Computed values

When RbPt2Se3 [R-3m] is calculated with DFT (r2SCAN), the V/N is 27.2 Å3/atom.
When Ca<sub>4</sub>O<sub>5</sub>S<sub>3</sub>Sn<sub>2</sub> [#6] is calculated with MACE-MPA-0 (machine-learned potential), the V/N is 17.7 Å3/atom.
When ordered CdS<sub>0.75</sub>Te<sub>0.25</sub> [#8] is calculated with PET-MAD-S 1.6 (machine-learned potential), the V/N is 27.5 Å3/atom.
When Co<sub>2</sub>InNb<sub>2</sub> [#127] is calculated with MACE-MPA-0 (machine-learned potential), the V/N is 15.4 Å3/atom.
We ran DFT-PBEsol on Ca<sub>2</sub>Pb<sub>4</sub>SSe<sub>3</sub>Te<sub>2</sub> [#47] and found that its V/N is 29.0 Å3/atom.
When AuGaY<sub>2</sub> [#38] is calculated with hybrid DFT (HSE06), the V/N is 24.0 Å3/atom.
When Bi<sub>3</sub>KMg<sub>3</sub>Zn [#160] is calculated with PET-OMat-S (machine-learned potential), the V/N is 32.4 Å3/atom.
We ran DFT-PBEsol on Hf<sub>3</sub>Ni<sub>2</sub>Zn [#123] and found that its V/N is 16.0 Å3/atom.
When Co<sub>4</sub>Fe<sub>4</sub>Ni<sub>4</sub>PdPt<sub>3</sub> [#12] is calculated with EAM (force field), the V/N is 11.9 Å3/atom.
When PdScSn [#189] is calculated with WC, the V/N is 19.0 Å3/atom.
When CsKNa<sub>2</sub>Te<sub>2</sub> [#164] is calculated with PET-OMat-S (machine-learned potential), the V/N is 38.6 Å3/atom.
When CdPbSe<sub>3</sub>Sn [#5] is calculated with DFT-PBEsol (remark: doubtful: it relaxed to a cell whose proportions differ from the given one's by over 8%), the V/N is 25.7 Å3/atom.
When MoSe<sub>4</sub>V [#51] is calculated with HSE06+D3(BJ), the V/N is 18.5 Å3/atom.
When CoNi<sub>3</sub>Ta<sub>4</sub>Ti<sub>8</sub> [#139] is calculated with MACE-MPA-0 (machine-learned potential), the V/N is 15.5 Å3/atom.
Measurements on HgSe (F-43m) find a volume of 27.98 Å³/atom (diffraction). When HgSe [Cmc21] is calculated with MACE-MPA-0 (machine-learned potential), the V/N is 31.1 Å3/atom.
In the lab, IrSn (P63/mmc) shows a volume of 19.05 Å³/atom (diffraction). When IrSn [#63] is calculated with BEEF-vdW, the V/N is 20.2 Å3/atom.
We ran hybrid DFT (HSE06) on GaHg<sub>2</sub>V [#123] and found that its V/N is 17.6 Å3/atom.
When Li<sub>2</sub>Rb<sub>2</sub>SeTe [#99] is calculated with DFT (LDA), the V/N is 27.3 Å3/atom.
Measurements on NbPt2 (Immm) find a volume of 15.60 Å³/atom (diffraction). When NbPt<sub>2</sub> [#69] is calculated with PET-OMat-S (machine-learned potential), the V/N is 16.6 Å3/atom.
When AsCo<sub>2</sub>Cu<sub>2</sub>Lu<sub>2</sub>P<sub>3</sub> [#5] is calculated with DFT-PBEsol, the V/N is 14.0 Å3/atom.
We ran PET-OMAD-S (machine-learned potential) on Hf4SiP [P4/mcc] and found that its V/N is 17.8 Å3/atom.
We ran PET-MAD-S 1.6 (machine-learned potential) on LiSe<sub>2</sub>TlZn [#12] and found that its V/N is 24.1 Å3/atom.
When Cu2Bi2O2SSe [P4mm] is calculated with rVV10, the V/N is 17.5 Å3/atom.
We ran MACE-MPA-0 (machine-learned potential) on VW2GeSi5 [Fmm2] and found that its V/N is 13.6 Å3/atom.
When I<sub>6</sub>InLu [#5] is calculated with PBEsol+D3, the V/N is 38.1 Å3/atom.
We ran DFT-PBEsol on HfRhCoGa [F-43m] and found that its V/N is 14.1 Å3/atom.
When Cd3Zn2S5 [Imm2] is calculated with r2SCAN+D3(BJ), the V/N is 22.5 Å3/atom.
When Rb2ZrCl4Br2 [I4/m] is calculated with DFT (r2SCAN), the V/N is 31.6 Å3/atom.
We ran PET-OMat-S (machine-learned potential) on BaCl<sub>4</sub>Eu<sub>3</sub>H<sub>4</sub> [#107] and found that its V/N is 20.2 Å3/atom.
When GaSc<sub>2</sub>Se<sub>6</sub>Y<sub>3</sub> [#8] is calculated with DFT-PBEsol, the V/N is 22.1 Å3/atom.
We ran EAM (force field) on Ti<sub>4</sub>W [#11] and found that its V/N is 17.4 Å3/atom.
We ran r2SCAN+SOC on La3Ga4 [Immm] and found that its V/N is 26.3 Å3/atom.